Simulation summary

## In5As3S3 in Pmm2
TASK results
calculated band gap: 1.32 eV

## Ca2HfS4 in Pbam
r2SCAN meta-GGA results
calculated band gap: 1.80 eV

## Au$_{3}$Ag$_{2}$Zn in Cmmm, #65
r2SCAN meta-GGA results
calculated band gap: 0.00 eV

## Ca2In in Cmcm, at 4.5 GPa
r2SCAN meta-GGA results
calculated band gap: 0.00 eV

## GaB$_{4}$NP$_{4}$ in R3m, #160
HISS results
calculated band gap: 0.00 eV

## PdAuIn$_{2}$ in P-3m1, #164
LAK results
calculated band gap: 0.00 eV

## NbAs in I4$_{1}$md, #109, +1.5% shear, axes [100] and [001]
mBEEF results
calculated band gap: 0.00 eV
experiment: unstrained NbAs (I41md): band gap = 0 eV (metallic, no gap)

## RbNa$_{2}$Tl$_{3}$I$_{6}$ in C2/m, #12
vdW-DF-C09 results
calculated band gap: 2.80 eV

## HfZrTi$_{2}$Te$_{8}$ in P2/m, #10, uniaxial strain ε = -0.75% along [100]
HSE06+D3(BJ) results
calculated band gap: 0.00 eV

## SbSe$_{2}$ in C2/m, #12, biaxial ε$_{∥}$ = +2%, (001) plane
evGW0@PBEsol results
calculated band gap: 1.11 eV

## Pb$_{2}$NbTaO$_{6}$ in P4/mmm, #123, at p = 4 GPa
HSE06 hybrid DFT results
calculated band gap: 0.00 eV

## BaCaSeTe in P21/m, Pm order with 50% unlike pairs
HSE06 hybrid DFT results
calculated band gap: 2.27 eV

## Y$_{12}$TlSn$_{3}$ in P4/mmm, #123
HSE06 hybrid DFT results
calculated band gap: 0.00 eV

## CrInTe4 in P2/m, -4.5% uniaxial strain along [010], other dimensions held
PBEsol+DMFT results
calculated band gap: 0.00 eV

## C$_{12}$H$_{8}$N$_{2}$Te$_{4}$ in P-1, #2, at p = 0.5 GPa
DFT-LDA results
calculated band gap: 0.00 eV

## NbCrN in P4/nmm, +0.8% biaxial strain in the (100) plane
HSE06 hybrid DFT results
calculated band gap: 0.00 eV

## BaBe2ZnB2O6F2 in P-3, at 8 GPa
vdW-DF2 results
calculated band gap: 5.81 eV

## SrAuO2 in C2/m, -1.5% uniaxial strain along [010]
HSE06 hybrid DFT results
remark: doubtful: the k-points may have missed a band edge, or a crossing of bands
calculated band gap: 3.00 eV

## C$_{12}$H$_{4}$N$_{4}$S$_{3}$ in Pna2$_{1}$, #33, at p = 4.5 GPa
DD-r2SCANH results
calculated band gap: 1.98 eV

## AuCu$_{3}$Sn$_{4}$ in C2/m, #12
DFT (PBEsol) results
calculated band gap: 0.00 eV

## BeCu$_{2}$SiSe$_{4}$ in Fmm2, #42
HSE06 hybrid DFT results
calculated band gap: 1.73 eV

## BaCa$_{3}$O$_{4}$ in Cmmm, #65
HSE12s results
calculated band gap: 4.58 eV

## KFeO$_{3}$ in R-3, #148
HSE12 results
calculated band gap: 2.58 eV

## BeHg$_{5}$S$_{4}$Te$_{2}$ in P3m1, #156
HSEsol results
calculated band gap: 0.00 eV

## Rh8Ag in I4/mmm
DFT (PBEsol) results
calculated band gap: 0.00 eV

## cubic perovskite AgTaO$_{3}$, using the KTaO$_{3}$ cell parameters
HSE06 hybrid DFT results
calculated band gap: 3.37 eV

## Mn$_{3}$NP in Cmcm, #63, treated as non-magnetic
HSE12 results
calculated band gap: 0.00 eV

## rhombohedral Lu6MoO12 in R-3
HSE06 hybrid DFT results
calculated band gap: 3.38 eV

## HfZrSe2Te2 in P-3m1
HSE06 hybrid DFT results
remark: doubtful
calculated band gap: 0.28 eV

## Sc2Si3Ge in Pm
DFT (PBEsol) results
remark: doubtful: it relaxed to a cell whose proportions differ from the given one's by over 8%
calculated band gap: 0.00 eV

## TiTa$_{2}$NbS$_{8}$ in P2/m, #10, +5.4% shear, axes [100] and [001]
rVV10 results
calculated band gap: 0.00 eV

## MoRu in R-3m, #166
HSE12s results
calculated band gap: 0.00 eV
experiment: Mo0.5Ru0.5 (alloy): band gap = 0 eV (a metal, no gap)